Calculated properties

rhombohedral Zr6CSn (R-3) was studied in DFT (LDA), where its average volume per atom equals 19.7 Å3/atom.

Sb3Te4 (P63/m) was studied in DFT-HSE06, where its average volume per atom equals 34.1 Å3/atom.

Within rev-vdW-DF2, tetragonal ZnSn2O3 (P4mm) is found to have an average volume per atom of 17.5 Å3/atom.

Within DFT-PBEsol, triclinic Si4CSn2Ge (P1) (Cm order with 67% unlike pairs) is found to have an average volume per atom of 20.5 Å3/atom.

monoclinic Tl3Ga5C6 (Pm) was studied in DFT-r2SCAN, where its average volume per atom equals 15.6 Å3/atom.

Within PET-OMat-S (machine-learned potential), orthorhombic Mg2ZnAl (Amm2) is found to have an average volume per atom of 18.9 Å3/atom.

Within DFT-r2SCAN, orthorhombic SrIr2B2 (Fddd) (+3% biaxial strain in the (001) plane) is found to have an average volume per atom of 15.8 Å3/atom. In the lab, unstrained SrIr2B2 (Fddd) shows a volume of 15.19 Å³/atom (diffraction).

orthorhombic ordered CaMgSi0.5Ge0.5 (Pmn21) was studied in MACE-MPA-0 (machine-learned potential), where its average volume per atom equals 23.1 Å3/atom.

rhombohedral Pd6Te (R-3m) was studied in DFT-PBEsol, where its average volume per atom equals 15.5 Å3/atom.

Within DFT-r2SCAN, hexagonal WO3 (P6/mmm) is found to have an average volume per atom of 10.7 Å3/atom. In the lab, WO3 (P21/c) shows a volume of 13.24 Å³/atom (diffraction).

Within PET-OMAD-S+D3(BJ) (machine-learned potential), monoclinic Na5AuCl4 (C2/m) is found to have an average volume per atom of 21.6 Å3/atom.

Within DFT-r2SCAN, orthorhombic USSe (Pnma) (+1.5% uniaxial strain along [100]) is found to have an average volume per atom of 22.4 Å3/atom.

Within PET-OMAD-S (machine-learned potential), Mo2Al3 (I4/mmm) (at 3 GPa) is found to have an average volume per atom of 14.9 Å3/atom.

tetragonal SnSb3 (I4/mmm) was studied in SevenNet-0 (machine-learned potential), where its average volume per atom equals 30.0 Å3/atom.

monoclinic C9H14F6N2O4 (P21) was studied in rVV10, where its average volume per atom equals 9.3 Å3/atom.

monoclinic Ba2Ir3Pt (C2/c) was studied in PET-OMat-S (machine-learned potential), where its average volume per atom equals 21.2 Å3/atom.

triclinic C17H22B10 (P-1) (at 1 GPa) was studied in PET-OMat-S+D3(BJ) (machine-learned potential), where its average volume per atom equals 8.5 Å3/atom. In experiments on C17H22B10 (P-1) at ambient pressure, the volume is 9.63 Å³/atom (293 K, diffraction).

Within DFT-PBEsol, CsPbBr3 (P4/mbm) (+2.4% biaxial strain in the (001) plane) is found to have an average volume per atom of 40.7 Å3/atom. Experimentally, unstrained CsPbBr3 (Pnma) has a volume of 39.83 Å³/atom (diffraction).

tetragonal Zn3NbAu4 (P4/mmm) was studied in HISS, where its average volume per atom equals 16.1 Å3/atom.

Within DFT-PBEsol, cubic AuSb2 (Fm-3m) is found to have an average volume per atom of 25.9 Å3/atom. In experiments on AuSb2 (Fm-3m), the volume is 24.57 Å³/atom (diffraction).

tetragonal Sc5Sb4Se (I4/m) was studied in PET-OMat-S (machine-learned potential), where its average volume per atom equals 24.6 Å3/atom.

Within rigid-ion Morse (force field), B2 BaO is found to have an average volume per atom of 17.9 Å3/atom.

monoclinic Ge2PbCl7F (Cm) was studied in rev-vdW-DF2, where its average volume per atom equals 28.6 Å3/atom.

Within SevenNet-0 (machine-learned potential), CdGa3 (Cmmm) is found to have an average volume per atom of 20.3 Å3/atom.

Within DFT-PBEsol, rhombohedral Fe3Ni2 (R-3m) (remark: doubtful) is found to have an average volume per atom of 10.2 Å3/atom.

hexagonal Y3Ir2AgIn3 (P-62m) (at 4 GPa) was studied in DFT-r2SCAN, where its average volume per atom equals 21.0 Å3/atom.

triclinic C16H8N2 (P-1) (at 3 GPa) was studied in HSE06+D3, where its average volume per atom equals 9.0 Å3/atom. As measured, C16H8N2 (P-1) at ambient pressure has a volume of 10.40 Å³/atom (293 K, diffraction).

K4CdZnSn2 (C2/m) (C2/m order with 100% unlike pairs) was studied in DFT-PBEsol, where its average volume per atom equals 35.5 Å3/atom.

Within GFN1-xTB (tight binding), tetragonal ordered Ga0.2Al0.8As (I-4m2) (+1% uniaxial strain along [110]) is found to have an average volume per atom of 22.2 Å3/atom.

monoclinic Pb2Hf2ZrO8 (C2/m) was studied in DFT-PBEsol, where its average volume per atom equals 15.5 Å3/atom.

hexagonal LiICl2 (P63/mmc) was studied in DFT-PBEsol, where its average volume per atom equals 26.4 Å3/atom.

Within MACE-MPA-0+D3(BJ) (machine-learned potential), monoclinic C5H5NO3S (P21/c) (at 3 GPa) is found to have an average volume per atom of 9.0 Å3/atom. Experiment gives C5H5NO3S (P21/c) at ambient pressure a volume of 10.26 Å³/atom (298 K, diffraction).